Computed values

body-centered cubic Nb by PET-OMAD-S (machine-learned potential) → volume 17.5 Å³ per atom [experiment: volume = 18.56 Å³/atom (diffraction)]
Ga3Li in Pm-3m by DFT (PBEsol) (remark: without LO-TO splitting) → top optical phonon 318 cm⁻¹
SnPtS2Se2 in P-3m1, #164 by PBE+D3(BJ) → volume 21.3 Å³ per atom
NaLiTa2O6 in R3, #146 by DFT (PBE) → mean electron mass 0.91 electron masses
PbMgSSe in R3m by SevenNet-l3i5 (machine-learned potential) → elastic constant C44 30.42 GPa, Poisson's ratio (Hill average) 0.288, longitudinal speed of sound in a polycrystal 3.867 km/s, transverse speed of sound in a polycrystal 2.109 km/s, elastic Debye temperature 242.6 K
WMoTe4, 2D form, -1% uniaxial strain along the shortest lattice vector by DFT (PBE) → work function 4.33 eV
maricite NaMnPO4, (100) plane strained biaxially by -1.5% by r2SCAN meta-GGA (remark: not the ground state) → longest distance from P to its first shell of neighbours 1.556 Å, strain normal to the (100) plane 1.609 %
HfSnTe4, sheet by PBEsol+SOC → calculated band gap 0.00 eV